PBEsol gives orthorhombic CuNi2Ir (space group Pmmm) a D(E) averaged from about 0.4 eV below to about 0.4 eV above EF of 1.376 states/eV per atom and a largest single-site spin moment (m_max) of 0.000 μB.

GW (G₀W₀@PBE) predicts that Na3VO4 (space group I-42m) has a calculated direct band gap of 6.476 eV.

revPBE predicts that monoclinic FeRuTe2Se2 (space group P2/m) (remark: doubtful) has a volume of 20.5 Å³/atom.

PBEsol gives orthorhombic ordered Na0.5Li0.5BF4 (space group Amm2) an electron effective mass of 0.67 m_e.

When GeS (Pnma) is measured, the volume is 20.54 Å³/atom (diffraction). MACE-MPA-0 (machine-learned potential) predicts that rhombohedral GeS (space group R3m) has a volume of 21.0 Å³/atom.

GFN1-xTB (tight binding) predicts that trigonal AlGaInP3 (space group P3m1) (+1.5% biaxial strain in the (11-20) plane) has a strain-induced change in total energy of 4.314 meV per atom and a half-trace of the in-plane stress tensor (compression negative) of 1.984 GPa.

MS2 gives orthorhombic NiIrSi2 (space group Pmn2_1) a D(E) averaged from about 0.2 eV below to about 0.2 eV above EF of 0.160 states/eV per atom.

PET-OMat-S (machine-learned potential) predicts that IrNi7Si8 (space group Cm) (remark: without LO-TO splitting) has a maximum zone-center phonon frequency (no LO-TO splitting) of 430 1/cm.

PBEsol predicts that Mg4CuGaO6 (space group P2/m) (at 2 GPa) (remark: doubtful) has a harmonic average of the effective mass of holes over crystal directions of 2.897 m_e.

PBE predicts that WPt (space group Pmma) (-3% biaxial strain in the (100) plane, other dimensions held) has a D(E) averaged from about 0.2 eV below to about 0.2 eV above EF of 0.641 states/eV per atom, a mean Fermi velocity ⟨vF⟩ of 4.139 10⁵ m/s, a strain-induced change in total energy of 69.11 meV per atom and a half-trace of the in-plane stress tensor (compression negative) of -25.69 GPa.

PET-OMat-S (machine-learned potential) predicts that rhombohedral Ga5N4As (space group R3m) has an E_form of -0.28 eV atom⁻¹.

PET-OMAD-S+D3(BJ) (machine-learned potential) gives trigonal ordered In0.5Ga0.5As (space group P3m1) a volume of 24.7 Å³/atom.